r²SCAN+rVV10 predicts that HoOCl (holmium oxychloride) (P4/ncc) (orbitals: Cl Ho O) (remark: 4f levels left out) has a calculated smallest direct bandgap minus fundamental bandgap of an isolated layer of 0.03 eV, a depth of the highest occupied state below the vacuum level in an isolated layer of 7.60 eV, a vacuum level difference across the freestanding monolayer of 0.00 eV, a calculated band gap shift of the free-standing single layer relative to the bulk of 0.25 eV and an E_exfol of 10.7 meV Å⁻².
r²SCAN+U predicts that ScMo₂(BO₃)₃ (P-3c1) has a net magnetic moment μ of 0.0 μB per atom.
r2SCAN gives InS (indium monosulfide) (Pnnm) a mean atomic volume of 25 Å³/atom. In the lab, it shows a volume of 23.29 Å³/atom (diffraction).
r²SCAN+rVV10 gives MnCuZnP2 (Pmc21) a calculated E_gap of 0.0 eV.
r²SCAN+rVV10 predicts that Ti₂AuZnSb₃ (Cm) has a ΔEf of -0.4 eV per atom.
r2SCAN gives Ge₂NbO₆ (P2₁/c) a ΔEf of -2.1 eV per atom.
HSE06 gives double perovskite Nd₂CoMnO₆ a mean atomic volume of 12 Å³/atom.
r²SCAN+rVV10 gives Ho₂(SO₄)₃ (P2/c) a ΔEf of -2.3 eV per atom.
r²SCAN+U predicts that LiMgCrVO4 (P2/m) has a ΔEf of -2.5 eV per atom.
r2SCAN gives Sn₅Ge₄ (C2/m) a mean atomic volume of 30 Å³/atom.
r²SCAN+DMFT on the frontier bands at 600 K gives pyrochlore Y₂Nb₂O₇ (bands: r2scan, kelvin: 600) an instantaneous local magnetic moment along one axis from DMFT on the frontier bands of 0.99 Bohr magnetons.
r2SCAN predicts that Sr3PtTe4 (R-3m) has a net magnetic moment μ of 0.0 μB per atom.
r2SCAN gives Ca3ScMoO6 (R-3c) a ΔEf of -3.0 eV per atom.
r²SCAN+rVV10 predicts that Bi₂NiSiS₆ (P2₁/c) has a ΔEf of -0.5 eV per atom.
r²SCAN+rVV10 predicts that FeIn2Te4 (Cm) (remark: the magnetic order is undecided) has a max. atomic moment of 3.33 Bohr magnetons, a net magnetization of 0.07 T and an energetic preference for ferromagnetism over the lowest-lying alternative ordering of -126 meV per magnetic atom.
r2SCAN predicts that Zn3BN3 (P213) has a net magnetic moment μ of 0.0 μB per atom.